{"formula": "monoclinic Ga4Al4As6BiSb", "sg": "Pm", "xc": "hybrid DFT (HSE06)", "calculated energy band gap [eV]": 0.2}
{"formula": "(110)-oriented tetragonal La5As4Bi surface", "sg": "I4/mmm", "case": "d_slab = 12.4 Å", "xc": "hybrid DFT (HSE06)", "calculated energy band gap [eV]": 0.0}
{"formula": "α-PbO2-type SnO2", "sg": "Pbcn", "case": "(110) surface, 7.3 Å film", "xc": "hybrid DFT (HSE06)", "calculated energy band gap [eV]": 3.1, "experimental value": "SnO2 (Pbcn): band gap = 3.74 eV (film, optical transmission)"}
{"formula": "(010)-oriented monoclinic Ir7Rh3 surface", "sg": "C2/m", "case": "d_slab = 5.7 Å", "xc": "HSE03", "calculated energy band gap [eV]": 0.0}
{"formula": "YRh2B2C", "sg": "I4/mmm", "case": "(100) surface, 3.7 Å film", "xc": "HSEsol", "calculated energy band gap [eV]": 0.0}
{"formula": "(100)-oriented tetragonal TiTa surface", "sg": "P4/nmm", "case": "d_slab = 4.9 Å", "xc": "DFT-LDA", "calculated energy band gap [eV]": 0.0}
{"formula": "triclinic HfNbSeSTe2", "sg": "P1", "xc": "PBEsol+DMFT", "calculated energy band gap [eV]": 0.0}
{"formula": "(100)-oriented tetragonal Mg2IrSi2 surface", "sg": "P4/mbm", "case": "d_slab = 15.5 Å", "xc": "DFT (PBEsol)", "calculated energy band gap [eV]": 0.0}